Computed values

SevenNet-0 (machine-learned potential) gives a neutral N vacancy defect in BC$_{2}$N (space group P222$_{1}$) (64-atom supercell at -0.8% equibiaxial strain parallel to (010), pure elements as reservoirs) an energy of formation of 4.29 eV.

HSE06@PBE predicts that the (100) facet of matlockite-type PbFBr (slab thickness = 8.3 Å) has a calculated energy gap of 4.30 eV.

In the lab, As (R-3m) shows a work function of 3.75 eV (photoelectric). r²SCAN gives a 2D form of black As (5-layer slab) a vacuum work function of 4.37 eV.

PBE+D3(BJ) predicts that the (010) surface of Li3Ga2AlO6 (space group C2/m) (8.6 Å film) has an ionization potential of 5.72 eV.

LDA predicts that N at the O position (3-fold site) in M'-type YTaO$_{4}$ (dopant: N, 12.5%) has a total magnetization of the cell of 1 μ_B and a largest atomic spin magnetic moment of 0.638 μ_B.

PBE+D3 gives the (11$\bar{2}$0) facet of InAl$_{2}$Sb$_{3}$ (space group P3m1) (slab thickness = 8.9 Å) (remark: doubtful: it includes the strain energy of another functional's geometry) a surface energy γ of 0.59 J m⁻².

Experiment gives bulk LiTaO3 (R3c) a smallest direct gap of 4.9 eV (298 K). r2SCAN+D3(BJ) gives the (11$\bar{2}$0) facet of ferroelectric LiTaO$_{3}$ (space group R3c) (slab thickness = 7.7 Å) a calculated smallest direct gap of 3.598 eV.

PBEsol gives neutral interstitial F in ordered In$_{0.5}$Ga$_{0.5}$AlO$_{3}$ (space group P1) (30-atom simulation cell) (remark: doubtful: it relaxed to a cell whose proportions differ from the given one's by over 8%) a total magnetization of the cell of 1 μ_B and a largest atomic spin magnetic moment of 0.374 μ_B.

Experimentally, Co (Fm-3m) has a Young's modulus of 199.7 GPa (β (fcc), 298 K), a C11 of 225 GPa (298 K) and a C12 of 160 GPa (298 K). Experimentally, Co (P63/mmc) has a shear modulus of 79.3 GPa. r²SCAN gives Co (space group Fm-3m) an average DOS within approximately ±0.4 eV of the Fermi level of 0.704 states/eV per atom, a DOS spin polarization near E$_{F}$ of -66.33 %, a Voigt–Reuss–Hill shear modulus of 108.8 GPa, a polycrystalline Young's modulus (Hill) of 279.4 GPa, a stiffness matrix element C11 of 288.8 GPa and a stiffness matrix element C12 of 179.1 GPa.

LDA predicts that the (11-20) surface of TiMoC2 (space group R-3m) (9.1 Å film) has a vacuum work function of 4.35 eV.

WC predicts that a substitutional Li atom in face-centered cubic La (1 out of 27) (remark: doubtful: the cells may differ in a second way, such as a distortion that only some of them made, so their differences needn't come from the stated change) has an average DOS within approximately ±0.4 eV of the Fermi level of 1.569 states/eV per atom.

optB88-vdW predicts that C at the P position (site 3 of 5) in ordered Ga$_{0.2}$Al$_{0.8}$P (space group Cm) (1 out of 15) (remark: doubtful: it includes the strain energy of another functional's geometry) has a substitution energy of 2.47 eV.

optB86b-vdW predicts that hexagonal close-packed Pd has an average DOS within approximately ±0.2 eV of the Fermi level of 2.376 states/eV per atom.

PBEsol gives the (010) surface of TiTaSi2 (space group P-6m2) (8.7 Å film) a mean NN distance of 2.567 angstrom, a slab thickness between the outermost nuclei of 7.141 angstrom and a minimum interatomic distance of 2.533 angstrom.

PBEsol predicts that NbCr$_{2}$Ga (space group Ama2) has a mean Nb–neighbor distance (14 nearest neighbors) of 2.768 angstrom.

PBE+D3(BJ) gives a sheet of Mo3S4SeTe (space group Cm) (1 layer) a formation energy from the elements of -0.73 eV atom⁻¹.

r²SCAN predicts that In substituting for Mg (site 2 of 2) in Mg2Zn3S5 (space group R3m) (1 in 8) (remark: doubtful: the moment doesn't fit the electron count, so bands are partly filled on this k-mesh) has a total magnetization of the cell of 0.778 μ_B and a largest atomic spin magnetic moment of 0.147 μ_B.

AM05 gives a neutral In vacancy (next to 1 N) in In3AlNP3 (space group Amm2) (32-atom cell, from the pure elements) (remark: doubtful: it includes the strain energy of another functional's geometry) an energy of formation of 4.23 eV.

LDA predicts that the (010) surface of C54 TiSi2 (space group Fddd) (10.2 Å film) has a surface energy γ of 2.27 J m⁻².

PBE gives vanadium at the W position in WReO$_{6}$ (space group P4/mmm) (1 out of 4) (remark: doubtful) a substitution energy of 0.71 eV.

LAK gives a 2D form of Bi$_{3}$SbSe$_{2}$Te$_{4}$ (remark: doubtful) a conduction band minimum below the vacuum level of 4.06 eV.

LDA predicts that a neutral Sb antisite on the In site in a sheet of InSbSe$_{3}$ (20-atom simulation cell) (remark: doubtful) has a vacuum work function of 5.60 eV.

SCAN predicts that Se at the N position (next to 3 Ge) in ordered Ge$_{1.5}$Si$_{1.5}$N$_{4}$ (space group R3) (1 out of 16) has a calculated width of the largest electronic gap close to E$_{F}$ of 1.672 eV and a calculated occupied-unoccupied gap of 0.000 eV.

SevenNet-l3i5 (machine-learned potential) gives Cd$_{9}$TeSe$_{8}$ (space group R3m) (pair in the far arrangement) a pair interaction energy E$_{int}$ (negative values indicate attraction) of -0.016 eV.

PBEsol predicts that HgBa$_{2}$CoO$_{4}$ (space group P4/mmm) has an average DOS within approximately ±0.4 eV of the Fermi level of 0.364 states/eV per atom, a DOS spin polarization near E$_{F}$ of -51.27 % and a largest atomic spin magnetic moment of 1.673 μ_B.

PBE+D3(BJ) gives a 2D form of Janus SnSSe (layer number N = 1) a cleavage energy of 0.34 J m⁻².

r²SCAN predicts that MoSi$_{3}$C$_{4}$ (space group P3m1) (remark: doubtful: the average over energy may be far from the value at the Fermi level itself, and can even change the other way) has an average DOS within approximately ±0.4 eV of the Fermi level of 0.286 states/eV per atom.

MACE-MPA-0 (machine-learned potential) gives HfTiC (space group Cmmm) a formation energy from the elements of -0.66 eV atom⁻¹.

PBE+D3(BJ) predicts that LiSbSe2 (space group P4/nmm) has a unit-cell parameter a of 3.983 angstrom, a c lattice constant of 11.60 angstrom, a calculated density of 5.173 g/cm³, a mean NN distance of 2.675 angstrom and a mean spacing of neighbouring layers of 11.60 angstrom.

PBEsol predicts that ordered PdGe$_{0.5}$Si$_{0.5}$ (space group Pmn2$_{1}$) has a formation energy from the elements of -0.56 eV atom⁻¹.

HSE06@PBE predicts that LiBaGaP$_{2}$ (space group I$\bar{4}$m2) has a calculated smallest direct gap of 1.141 eV.

PBE+D3(BJ) predicts that a neutral P vacancy in InAlPSb (space group Pmm2) (32-atom cell, from the pure elements) (remark: doubtful: it includes the strain energy of another functional's geometry) has an energy of formation of 2.43 eV.